Calculated properties

We ran DFT-LDA on trigonal GaAlNP [P3m1, trigonal] (-2% biaxial strain in the (0001) plane) and found that its V/N is 14.3 A^3/atom.

We ran DFT (PBEsol) on orthorhombic BaPbZrHfO6 [Pmm2, orthorhombic] and found that its V/N is 14.4 A^3/atom.

When orthorhombic WMo6 [Fmmm, orthorhombic] is calculated with LAK, the V/N is 16.4 A^3/atom.

When Hf4TiN5 [I4/mmm] (+0.5% biaxial strain in the (001) plane) is calculated with DFT (PBEsol), the V/N is 11.1 A^3/atom.

When fluorite-type CoSi2 [Fm-3m, cubic] is calculated with PW91, the V/N is 13.0 A^3/atom. When CoSi2 (Fm-3m) is measured, the volume is 12.87 Å³/atom (diffraction).

When trigonal Ag2CuIn [P3m1, trigonal] (at 5 GPa) is calculated with PET-MAD-S 1.6 (machine-learned potential), the V/N is 16.5 A^3/atom.

We ran DFT (PBE) on WC-type NbN [P-6m2] (-1% biaxial strain in the (0001) plane) and found that its V/N is 10.7 A^3/atom. Experimentally, unstrained NbN (P-6m2) has a volume of 10.44 Å³/atom (diffraction).

When tetragonal Al2PSb [P4/mmm, tetragonal] (at 1.5 GPa) is calculated with PET-OMAD-S (machine-learned potential), the V/N is 19.3 A^3/atom.

When tetragonal Mg4CuO5 [I4/mmm, tetragonal] (+1% biaxial strain in the (001) plane) is calculated with PET-OMat-S (machine-learned potential), the V/N is 9.7 A^3/atom.

When orthorhombic ScGaO3 [Pnma, orthorhombic] is calculated with r2SCAN meta-GGA, the V/N is 10.1 A^3/atom.

When cubic Y4PTe3 [Pm-3m, cubic] is calculated with SevenNet-l3i5 (machine-learned potential), the V/N is 27.8 A^3/atom.

When K2NaMnF6 [I4/mmm] (-1.2% biaxial strain in the (001) plane) is calculated with MACE-MPA-0 (machine-learned potential), the V/N is 15.2 A^3/atom.

We ran DFT (PBEsol) on tetragonal RbKNb2O6 [P4/mmm, tetragonal] (-0.8% uniaxial strain along [001]) and found that its V/N is 12.8 A^3/atom.

When alpha-quartz SiO2 (+1.2% biaxial strain in the (0001) plane) is calculated with DFT (PBEsol), the V/N is 12.3 A^3/atom. In experiments on unstrained SiO2 (P3221), the volume is 12.58 Å³/atom (298 K, diffraction).

When trigonal MgZnO2 [P3m1, trigonal] is calculated with DFT (PBE), the V/N is 12.3 A^3/atom.

When hexagonal MoWS4 [P-6m2, hexagonal] (+0.8% biaxial strain in the (0001) plane) is calculated with GFN1-xTB (tight binding) (remark: doubtful: it relaxed to a cell whose proportions differ from the given one's by over 8%), the V/N is 17.5 A^3/atom.